Simulation summary

formula, space group, case, method, remark, result, observed
Pt3TeS5, -, sheet, r2SCAN meta-GGA, doubtful, electron affinity χ 4.22 eV, -
monoclinic zinc diarsenide, -, "antimony substituting for zinc (site 2 of 2), 1 in 8", r2SCAN meta-GGA, doubtful, energy of substitution 2.17 eV, -
monoclinic AgCNS, -, -, GGA-PBEsol, -, unit-cell edge length a 9.181 angstrom; unit-cell edge length b 7.818 angstrom; unit cell dimension c 7.799 angstrom, "a = 8.792, b = 7.998, c = 8.207 Å (293 K, X-ray diffraction, on the paper's own axes)"
GaAl2PSb2, "P1, no. 1", -, TASK, -, theoretical maximum gap around the Fermi energy 0.927 eV; theoretical HOMO-LUMO gap 0.927 eV, -
Ti2Si2MoC5, "R3m, no. 160", "neutral carbon monovacancy (next to 1 Mo and 3 Si), 40-atom cell, from the pure elements", HSE06 hybrid DFT, doubtful: it includes the strain energy of another functional's geometry, formation energy E_f 1.26 eV, -
CsKTe, "P4/nmm, no. 129", -, GGA-PBEsol, -, G_VRH 6.06 GPa; Young's modulus (Voigt–Reuss–Hill average) 15.80 GPa; C11 22.08 GPa; C12 5.99 GPa; C13 10.75 GPa; C33 22.80 GPa, -
CdGeO3 perovskite, Pnma, -, HSE06 hybrid DFT, -, theoretical maximum gap around the Fermi energy 2.992 eV; theoretical HOMO-LUMO gap 2.992 eV, -
(0 0 1)-oriented gamma-manganese(IV) oxide surface, "C2/m, no. 12", 15.0 Å film, HISS, not the ground state, largest local spin magnetic moment μ_spin 2.800 μ_B, -
hexagonal diamond Si, P63/mmc, "F substituting for Si, 1 in 36", DFT-LDA, -, theoretical HOMO-LUMO gap 0.000 eV, -
FeCo4Ga3, "R-3m, no. 166", "nickel substituting for cobalt (8-fold site), 1 in 16", r2SCAN meta-GGA, -, unit-cell edge length a 4.021 angstrom; unit cell dimension c 19.88 angstrom; ⟨d⟩ from the doped site to its 8 NNs 2.480 angstrom; change in average atomic volume 0.343 %, -
La4Pt3Zn, "Pmm2, no. 25", -, vdW-DF3-opt1, -, electronic DOS in a window of about ±0.4 eV centered on the Fermi energy 0.810 states/eV per atom, -
(1 1 0)-oriented Rb2IrO2F4 surface, "C2/m, no. 12", 10.3 Å film, HSE06 hybrid DFT, -, specific surface energy 0.18 J m-2, -
Ga2Al2Te5Se, "P1, no. 1", -, PBEsol+D3(BJ), doubtful: it includes the strain energy of another functional's geometry, ΔHf -0.31 eV atom⁻¹, -
RaMn2O3, "C2/m, no. 12", "iron substituting for manganese, 1 in 12", r²SCAN0, -, theoretical HOMO-LUMO gap 3.177 eV; total spin magnetic moment of the cell 1 μ_B; largest local spin magnetic moment μ_spin 4.318 μ_B, -
MgCu2SiSe4, "Pmn2_1, no. 31", -, r²SCAN0, -, theoretical maximum gap around the Fermi energy 3.159 eV; theoretical HOMO-LUMO gap 3.159 eV, -
germanium (Ge), "P-3m1, no. 164", "substitutional molybdenum, 1 in 36", r2SCAN meta-GGA, -, total spin magnetic moment of the cell 2 μ_B; largest local spin magnetic moment μ_spin 1.521 μ_B, -
V3W3N4, "P4mm, no. 99", "neutral nitrogen monovacancy (site 3 of 4), 40-atom cell, from the pure elements", HSE06 hybrid DFT, doubtful: it includes the strain energy of another functional's geometry, formation energy E_f 0.45 eV, -
Y2BiO2, "I4/mmm, no. 139", "chromium substituting for bismuth, 1 in 5", r²SCAN+rVV10, "doubtful: the average over energy may be far from the value at the Fermi level itself, and can even change the other way", electronic DOS in a window of about ±0.4 eV centered on the Fermi energy 0.103 states/eV per atom; degree of spin polarisation around EF 48.51 %, -
mercury(II) selenide (HgSe), "Pnma, no. 62", "sheet, 3 layers", HSE06+D3, -, theoretical electronic band gap 1.18 eV, bulk HgSe (F-43m): band gap = 0.0 eV (zero-gap material)
rock-salt indium(II) telluride, -, -, vdW-DF3-opt2, -, electronic DOS in a window of about ±0.4 eV centered on the Fermi energy 0.452 states/eV per atom, -
Al2SiO5, "Cmcm, no. 63", -, vdW-DF-cx, doubtful: it includes the strain energy of another functional's geometry, ΔHf -3.03 eV atom⁻¹, Al2SiO5 (phase not stated): formation enthalpy = -2590.3 kJ/mol (298 K)
(1 1 1)-oriented Sc6In2N surface, "Fm-3m, no. 225", 20.6 Å film, HSE06 hybrid DFT, doubtful: it includes the strain energy of another functional's geometry, specific surface energy 1.22 J m-2, -
(11-20)-oriented CrTiSiN surface, "R3m, no. 160", 4.3 Å film, r2SCAN meta-GGA, -, magnetic moment 0.74 Bohr magnetons per atom, -
SiGe, "P6_3mc, no. 186", "neutral silicon monovacancy (site 2 of 3), 36-atom cell", GGA-PBEsol, doubtful, total spin magnetic moment of the cell 0.219 μ_B; largest local spin magnetic moment μ_spin 0.018 μ_B, -